Computed values

wolfram, (001) slab, ≈14 Å thick, W → Ti substitution at the outermost W sites by GGA-PBE => work function 2.58 eV
η-AuSn4 [Ccce], (001) surface, 9.8 Å film by GGA-PBEsol => work function 4.38 eV
(111) face-centered cubic elemental rhodium surface, thickness t = 6.6 Å by GGA-PBE => work function 5.06 eV; vs lab value: work function = 5.46 eV (single crystal, (111) face, recommended value from a review of measurements)
Nb2Mo3 intermetallic, (100) slab, ~13 Å slab cut parallel to the {211} planes of the cubic parent structure by GGA-PBE => work function 3.98 eV
In2SbI, substitutional selenium impurity at the iodine site in a sheet, 25% Se-doped by revTPSS (remark: doubtful) => work function 4.70 eV
TiNbRu4Al2 [R-3m], (10-10) surface, 6.2 Å film by GGA-PBE => work function 4.23 eV
(110) B2 rhodium aluminide surface [Pm-3m], thickness t = 6.4 Å by GGA-PBEsol => work function 4.85 eV
sodium palladium platinum arsenide (Na4PdPtAs4) [C2/m], (100)-oriented surface, thickness t = 13.6 Å by PW91 => work function 2.16 eV
carbon, ultrathin sheet by GGA-PBE => work function 4.25 eV
BiVS2Se2 [Pm], ultrathin sheet, 1 layer thick by PBE+D3(BJ) => work function 5.47 eV
(001) rock-salt indium mononitride surface, thickness t = 9.3 Å by GGA-PBEsol (remark: doubtful) => work function 4.30 eV
(001) tantalum monoboride surface [Fm-3m], thickness t = 13.8 Å by GGA-PBEsol => work function 4.96 eV; vs lab value: TaB (Cmcm): work function = 2.89 eV
(10-10) anti-CdI2-type ditantalum carbide surface, thickness t = 8.1 Å by GGA-PBEsol => work function 3.23 eV
platinum gallium antimonide (Pt2GaSb) [Pmn2_1], (100)-oriented surface, thickness t = 3.8 Å by WC => work function 4.38 eV
Zr3Ga2 [P4/mbm], (100) surface, 3.7 Å film by GGA-PBE => work function 3.79 eV
PtCu2 [P-3m1], (11-20) surface, 6.7 Å film by GGA-PBEsol => work function 4.75 eV